At the r²SCAN level, PdTlPb6 [I4/m] shows a signed distance to the hull of all other phases (positive above) of 25 meV atom⁻¹. According to r²SCAN, AcCuSn [P4<sub>2</sub>mc, #105] has a modulus of rigidity (G) of 33 GPa and a Young's modulus of elasticity of 85 GPa. According to r²SCAN, TlCuSe [P4/nmm] has a Debye sound velocity of 0.64 km/s, a maximum sound velocity over all directions of 2.52 km/s, a speed of the slowest acoustic mode in its slowest direction of 0.30 km/s, a polycrystalline acoustic impedance of 16.2 MRayl and a Cahill–Watson–Pohl κ<sub>L</sub>,min at T = 300 K of 0.23 W/m-K. According to an optimally tuned hybrid (PBE-based), LuO<sub>2</sub>Rb [R-3m, #166] has a tuned amount of Fock exchange in the short range of 27.2 % and a Wannier spread Ω of the orbital used for tuning of 1.30 Å². At the r²SCAN+rVV10 level, BiScSe<sub>3</sub> [C2/m, #12] shows a modulus of rigidity (G) of 10 GPa and a Young's modulus of elasticity of 26 GPa. At the GGA-PBE level, Fe<sub>2</sub>Hf<sub>3</sub>O<sub>13</sub>Ta<sub>2</sub> [Cm, #8] shows a formation enthalpy of -2.69 eV atom⁻¹. At the r²SCAN level, Al<sub>3</sub>Ga<sub>2</sub>GeTi<sub>2</sub> [C222, #21] shows a modulus of rigidity (G) of 96 GPa and a Young's modulus of elasticity of 226 GPa. At the LDA level, LaCo2As2 [I4/mmm] shows a cell volume per atom of 16.3 Å^3/atom. Experiment gives LaCo2As2 (I4/mmm) a volume of 17.21 Å³/atom (298 K, diffraction). According to r²SCAN linear response, MnNi<sub>2</sub>Zn<sub>2</sub> [P4/m, #83] (transition: Curie) has a mean-field T<sub>C</sub> from linear-response exchange parameters of 702 K, a linear-response Curie–Weiss temperature Θ<sub>CW</sub> of 701 K and a linear-response magnon bandwidth W of 164 meV. According to r²SCAN, AgS<sub>4</sub>V<sub>2</sub> [C2/m, #12] (remark: the magnetic order is undecided) has a magnetic moment per atom of 0.43 μ_B/atom. At the r²SCAN level, Fe<sub>3</sub>MgO<sub>6</sub> [R3, #146] shows a highest magnetic moment on any atom of 3.65 μB, a magnetization of 0.47 T, an abs((N_↑ − N_↓)/(N_↑ + N_↓)) at E<sub>F</sub> of 100 % and an energy by which FM order is favored over the best competing order of -209 meV per magnetic atom. At the HSE level, CsNaSn<sub>2</sub> [Pbca, #61] shows a computed minimum vertical gap between the valence and conduction bands of 1.31 eV. At the GGA-PBE level, FeGaRh<sub>2</sub> [Fm-3m, #225] shows a crystallographic density D<sub>x</sub> of 10.02 g/cm^3, a signed distance to the hull of all other phases (positive above) of -52 meV atom⁻¹, a cohesive energy of 5.16 eV atom⁻¹ and a DOS(E<sub>F</sub>) of 1.19 per eV per atom. According to GGA-PBE, BaS<sub>2</sub>Zn [Pnma, #62] has a magnetic moment per atom of 0.00 μ_B/atom. At the HSE level, AuKO [Imma, #74] shows a computed minimum vertical gap between the valence and conduction bands of 2.85 eV, a crystallographic density D<sub>x</sub> of 4.54 g/cm^3 and a signed distance to the hull of all other phases (positive above) of 37 meV atom⁻¹. According to r²SCAN+rVV10, AgBr<sub>5</sub>Pt [P-1, #2] has a magnetic moment per atom of 0.00 μ_B/atom.